Calculated properties

Crystal	Symmetry	Case	experiment	Method	Calculated smallest direct gap [eV]
ordered Si0.5Ge0.5	P-3m1, trigonal	(0001) plane strained biaxially by +1.2%	-	HSE06	0.793
ordered Ca0.5Sr0.5HfO3	P4/mmm, tetragonal	-	-	PBE0@PBE	6.360
ordered Cd0.25Mg0.5Zn0.25Te	P-42m, tetragonal	uniaxial strain ∥ [100]: +2%, transverse dimensions constant	-	HSE06@PBE	2.240
Hf3S4Se2	P-3m1, trigonal	(0001) plane strained biaxially by +0.5%	-	HSE06@PBE	2.322
ordered Sc0.6In0.4N	I4/mmm, tetragonal	(001) plane strained biaxially by -1%	-	PBE0	2.103
In2AlSbAs2	I-4m2	-2% biaxial strain in the (001) plane	-	PBE0	1.031
HfO3Pb	Amm2, orthorhombic	-	HfO3Pb (perovskite, Pbam): band gap 3.4 eV (optical measurement)	WC	2.660
Sn3Si2	Cm	-3% biaxial strain in the (001) plane, other dimensions held	-	r2SCAN	0.738
Br6PbRb2Sr	P21/c, monoclinic	-2.4% uniaxial strain parallel to [100]	-	PBE0@PBE	4.015
ordered In0.5Al0.5N	P3m1, trigonal	+2% uniaxial strain parallel to [0001]	In0.5Al0.5N (alloy, wurtzite, P63mc): optical gap 2.56 eV (film, sputtered on sapphire, degenerate n-type 10^20-10^21 cm-3, Burstein-Moss shifted)	HSE06@PBE	1.728
BrRe3Se2Te2	-	sheet	-	PBEsol	1.004
zincblende CSi	-	at 5 GPa	CSi (3C, F-43m) at ambient pressure: smallest direct gap 5.8 eV (X5v-X1c critical point transition, assigned with band calculation, reflectivity)	revPBE	4.565
wurtzite CdSe	-	(0001) plane strained biaxially by -0.8%	unstrained CdSe (P63mc): band gap 1.7 eV (300 K)	HSE06@PBE	1.438
ordered Sc0.5In0.5N	R-3m, rhombohedral	uniaxial strain ∥ [0001]: +1.5%, transverse dimensions constant	-	GLLB-SC	3.395
GeMgN2	P3m1, trigonal	(0001) plane strained biaxially by +1%	GeMgN2 (Pna21): band gap 4.28 eV (film, optical transmittance)	HSE03	0.885
SSeW	P-6m2, hexagonal	cell parameters taken from ReSSe	SSeW (alloy, P63/mmc): optical gap 1.77 eV (1 layer, micro-photoluminescence peak)	PBE+D3(BJ)	1.245